Computed values

Calculations on wurtzite zinc telluride (P63mc) with MACE-MPA-0+D3(BJ) (machine-learned potential) yield an atomic volume of 28.7 Å^3/atom. Measurements on it find a volume of 27.59 Å³/atom (diffraction).
With DFT (r2SCAN), we obtain for cubic perovskite YAlO3 (Pm-3m) a calculated band-gap energy of 3.42 eV.
With DFT-PBEsol, we obtain for rutile manganese dioxide (+6.75% shear deformation between [100] and [001]) a net magnetization of 0.00 μB/atom.
Calculations on TlCdFeF6 (P-31c) with PBE+U yield an a-axis lattice constant of 5.982 Å and a unit cell dimension c of 9.153 Å.
With rev-vdW-DF2, we obtain for SnReS4 (P3m1) (at 0.5 GPa) a net magnetization of 0.14 μB/atom.
Calculations on a sheet of BiSbSe3 with DFT-PBE yield an EA of 4.92 eV.
Calculations on CsLiClBr (R3m) with WC yield a formation energy per atom of -1.90 eV per atom.
With DFT-PBEsol, we obtain for RhAl3Cu2 (P4mm) (under 1.5 GPa) a density of electronic states g(E) within roughly 0.2 eV on either side of the Fermi level of 0.366 states/eV per atom.
With HSE03, we obtain for a sheet of WMoTe4 (+1.5% uniaxial strain along a shortest lattice vector) an ionisation energy of 5.05 eV.
Calculations on cubic germanium telluride (Fm-3m) with r2SCAN+rVV10 yield a calculated minimum direct band gap of 0.202 eV.
With DFT-PBEsol, we obtain for RuWN2 (R-3m) (in the unit cell of TiWN2) a density of electronic states g(E) within roughly 0.2 eV on either side of the Fermi level of 0.908 states/eV per atom and an avg. Fermi velocity v_F of 3.425 10⁵ m/s.
Calculations on MgZnSSe (P3m1) with GW (G0W0@PBEsol) yield a calculated minimum direct band gap of 3.228 eV.
With mBJ, we obtain for Sr3HfZr2O9 (P4/mmm) (remark: doubtful) a direction-averaged hole mass m_h (harmonic mean) of 1.528 mₑ.
Calculations on La2Al3In (Pmm2) with PET-OMat-S (machine-learned potential) yield a VRH shear modulus G of 34.95 GPa and an aggregate Young's modulus Y (VRH) of 85.86 GPa.
With DFT (r2SCAN), we obtain for BaPbNb2O6 (I4/mmm) a density of electronic states g(E) within roughly 0.4 eV on either side of the Fermi level of 0.300 states/eV per atom.
Calculations on CaTiCd4Sb4 (P2/m) (+2.4% uniaxial strain parallel to [010]) with DFT-PBEsol yield an a-axis lattice constant of 7.128 Å, a unit cell dimension b of 4.833 Å, a unit cell dimension c of 7.554 Å, a density of 6.539 g cm⁻³, an average nearest-neighbor distance of 2.900 Å and a minimum first-shell distance around Ca of 3.145 Å.
With DFT-PBE, we obtain for ZrSiC2 (P63mc) an electron effective mass m* of 0.23 mₑ.
With SevenNet-l3i5 (machine-learned potential), we obtain for Al2NP (P3m1) ((0001) plane strained biaxially by +0.75%) an atomic volume of 14.8 Å^3/atom.
Calculations on Zn2SSe (P3m1) with HSE06@PBE yield a calculated band-gap energy of 2.48 eV.
With vdW-DF2, we obtain for GeTiO3 (R-3) (under biaxial strain of -3% in the (0001) plane, other dimensions fixed) a direction-averaged hole mass m_h (harmonic mean) of 0.718 mₑ, a strain energy of 20.01 meV atom⁻¹ and a mean in-plane stress (negative in compression) of -7.542 GPa.
Calculations on Ba2MgCl4I2 (I4/mmm) (under 1.5 GPa) with HSE06@PBE yield a calculated band-gap energy of 4.50 eV.
Calculations on MgCdGe2O6 (R3) with vdW-DF yield a calculated minimum direct band gap of 2.440 eV.
Calculations on iron (Fe) (Fm-3m) with DFT-PBE (remark: doubtful) yield a K_0 of 291 GPa. In the lab, Fe (body-centered cubic, Im-3m) shows a bulk modulus of 164.4 GPa (300 K, energy-dispersive X-ray diffraction).
With DFT (LDA), we obtain for AgCuAs2S2 (Pmn21) ((001) plane strained biaxially by -0.5%) a density of electronic states g(E) within roughly 0.4 eV on either side of the Fermi level of 0.083 states/eV per atom.
Calculations on MgZnO2 (P3m1) ((0001) plane strained biaxially by +1%) with GW (G0W0@PBE) yield a calculated band-gap energy of 3.54 eV. As measured, MgZnO2 (alloy, P63mc) has a band gap of 4.5 eV (film).
With DFT-PBEsol, we obtain for Cs4Au6S5 (P31m) ((0001) plane strained biaxially by +1.5%) a direction-averaged hole mass m_h (harmonic mean) of 2.509 mₑ, a strain energy of 0.781 meV atom⁻¹ and a mean in-plane stress (negative in compression) of 0.267 GPa.
Calculations on MoReP2 (P-3m1) with DFT-PBE yield a C33 of 457.9 GPa and a C44 of 203.2 GPa.
Calculations on Ga8N5P3 (P3m1) with rev-vdW-DF2 yield an a-axis lattice constant of 3.235 Å, a density of 4.425 g cm⁻³ and an average nearest-neighbor distance of 2.070 Å.
Calculations on Ba2CaHf3O9 (P4/mmm) with MACE-MPA-0 (machine-learned potential) yield an atomic volume of 14.5 Å^3/atom.
Calculations on a sheet of GeSSe (+3% in-plane biaxial strain) with DFT-PBE (remark: doubtful) yield an ionisation energy of 6.41 eV.
With MACE-MPA-0+D3(BJ) (machine-learned potential), we obtain for KScSn2O6 (Amm2) (remark: without LO-TO splitting) a highest-frequency Γ mode without LO–TO splitting of 762 cm^-1.
With vdW-DF-cx, we obtain for rhombohedral perovskite rubidium germanium iodide ((10-10) plane strained biaxially by +3%) an atomic volume of 42.8 Å^3/atom. In experiments on unstrained RbGeI3 (Pm-3m), the volume is 43.07 Å³/atom (diffraction).